Simulation summary

| Compound | Symmetry | Case | expt. | Functional | Remark | Result |
|---|---|---|---|---|---|---|
| ZnSnO2 | Pmm2 | - | - | HSE06@PBE | - | calculated electronic band gap 1.95 eV |
| alpha-titanium | P6_3/mmc, no. 194 | - | bulk modulus 105.1 GPa (isothermal) | DFT (PBEsol) | - | bulk elastic modulus 119 GPa |
| L11 PtCu | R-3m, no. 166 | uniaxially strained by +2% along [0001] | - | MEAM (force field) | - | energy difference ΔE with respect to the unstrained lattice 2.217 meV atom⁻¹; uniaxial normal stress (compression negative) 2.557 GPa |
| rhombohedral Mg2SSe | R-3m, no. 166 | - | - | DFT (PBE) | - | harmonic average of the effective mass of holes over crystal directions 0.411 m₀ |
| AlB2-type scandium diboride | - | uniaxially strained by -1.5% along [1-100] | - | optB86b-vdW | without LO-TO splitting | highest Γ-point phonon frequency 795 cm-1 |
| ilmenite-type TiNiO3 | - | - | saturation moment per atom 0.446 μB (in a saturating field, 1.5 K, pulsed-field magnetisation) | DFT-LDA | - | magnetic moment 0.00 μ_B/atom |
| trigonal mercury zinc sulfide (HgZn5S6) | P3m1, no. 156 | - | - | PET-OMat-S (machine-learned potential) | - | bulk elastic modulus 65 GPa |
| In5AlSb6 | Cm | - | - | DFT (PBE) | - | lowest zone-center optical phonon frequency (negative if imaginary) 30.79 cm-1 |